crystal, space group, method, remark, ΔEf [eV per atom], lab value
LaHf₂Zn, #123, optB88-vdW, doubtful: it includes the strain energy of another functional's geometry, 0.03, -
Yb2AgRu3Si4, C222, PET-OMat-S (machine-learned potential), -, -0.70, -
ZrTiB4, Immm, optB88-vdW, -, -1.05, -
Zr2TiNb6, Fmmm, PET-OMat-S (machine-learned potential), -, 0.05, -
In₃GaNAs₃, #156, HSE06, -, -0.10, -
SnGe₂SeTeS, #8, r2SCAN, doubtful: it relaxed to a cell whose proportions differ from the given one's by over 8%, -0.19, -
Nb₃Ru₄Al, #65, SevenNet-0 (machine-learned potential), doubtful: it relaxed to a cell whose proportions differ from the given one's by over 8%, -0.42, -
CuRh₂Al₄, #65, PBEsol, -, -0.69, -
MgScCuAg3, R3m, r2SCAN, -, -0.11, -
ZrTiGe, P4/nmm, PBEsol, -, -0.82, -
Sc3FeRh2, P4/mmm, r2SCAN, doubtful, -0.70, -
Hf₂RhZn, #123, PET-OMAD-S (machine-learned potential), -, -0.50, -
LuIr4Au, F-43m, vdW-DF, doubtful: it includes the strain energy of another functional's geometry, -0.26, -
VWRhAg, #47, MACE-MPA-0 (machine-learned potential), doubtful: it relaxed to a cell whose proportions differ from the given one's by over 8%, 0.25, -
TaNi₂Si₂, #139, r2SCAN, -, -0.51, -
Ni₂Al, #189, PBEsol, -, -0.43, -
RaMgBiH, #156, PBEsol+SOC, doubtful: it includes the strain energy of another functional's geometry, -0.59, -
V4Cu2CN, P-3m1, PET-OMAD-S (machine-learned potential), -, -0.47, -
CdPSeTe₂, #12, rVV10, -, -0.12, -
Cu2InSbO6, R3, PBEsol, -, -1.08, -
Ag₈Ge, #139, r2SCAN-L, doubtful: it includes the strain energy of another functional's geometry, 0.06, -
TiIr, P4/mmm, r2SCAN, -, -0.94, -
Hf₃Ga₅, #47, r2SCAN, -, -0.47, -
triiron tetraselenide, #227, r2SCAN, not the ground state; doubtful, -0.21, "Fe3Se4 (C2/m): formation enthalpy -235 kJ/mol (powder, 298.15 K, assessed thermochemical data)"
Fe₃PtN, #221, PBEsol, -, -0.24, -
SrMgZn₂F₈, #65, PBEsol, -, -2.95, -
Mg3S2Se, Cc, HSE06, -, -1.51, -
tellurium(IV) oxide, #46, LDA, doubtful: it includes the strain energy of another functional's geometry, -1.31, TeO2 (P41212): formation enthalpy -77.1 kcal/mol (298 K)
BaSnTe2, R-3m, mBEEF, -, -1.07, -
SrAgAuGe₂, #119, r2SCAN+SOC, doubtful: it includes the strain energy of another functional's geometry, -0.45, -
Li₃SbSe₄, #121, r2SCAN+SOC, -, -0.90, -
Hg₄Zn₄Se₅S₃, #1, HSE06, -, -0.59, -